Ba2In(OH)7 [C2/c, #15] by r2SCAN with spin–orbit coupling => r2SCAN gap with SOC 4.37 eV
TlBiSeS [R3m] by r2SCAN with spin–orbit coupling => r2SCAN gap with SOC 0.00 eV [observed: TlBiSeS (trigonal layered, hexagonal setting, S/Se disordered, R-3m): band gap = 0.03 eV (2 K, infrared magneto-transmission)]